Computed values

According to DFT (PBE), MgCu2 [Fd-3m] (at 15 GPa) has an atomic volume of 12.9 A^3/atom. As measured, MgCu2 (Fd-3m) at ambient pressure has a volume of 14.42 Å³/atom (diffraction). According to r2SCAN meta-GGA, antifluorite magnesium methanide has an atomic volume of 13.2 A^3/atom. At the PET-MAD-S 1.6 (machine-learned potential) level, In₆N₅Sb [Cm, #8] shows an atomic volume of 18.0 A^3/atom. According to DFT-LDA, Ga₂AlAs₃ [P3m1, #156] has an atomic volume of 22.2 A^3/atom.